At the BEEF-vdW level, YAG (yttrium aluminium garnet) shows a volume per atom of 11 A^3/atom. When Y3Al5O12 (Ia-3d) is measured, the volume is 10.82 Å³/atom (296 K, diffraction).
At the revPBE level, Ta2Mn3O8 (I41/a, no. 88) shows a volume per atom of 13 A^3/atom. In the lab, Ta2Mn3O8 (I41/a) shows a volume of 11.81 Å³/atom (100 K, diffraction).